DFT results

crystal  symmetry  system  measured  method  remark  highest optical phonon frequency at Γ [cm^-1]
2H-SiC  P63mc  +1.5% biaxial strain in the (0001) plane, other dimensions held  unstrained SiC (3-layer polytype, F-43m): highest zone-centre phonon 795 cm⁻¹ (Raman)  DFT (r2SCAN)  without LO-TO splitting  828
Cs2SnI6  Fm-3m  -1% biaxial strain in the (110) plane  -  PBE+D3  without LO-TO splitting  146
K2NiF4-type Sr2TiO4  -  -  highest zone-centre phonon 578 cm⁻¹ (powder, Raman)  SevenNet-0 (machine-learned potential)  without LO-TO splitting  543
SnS2  -  sheet, +3% in-plane biaxial strain  -  PET-OMat-S (machine-learned potential)  without LO-TO splitting  324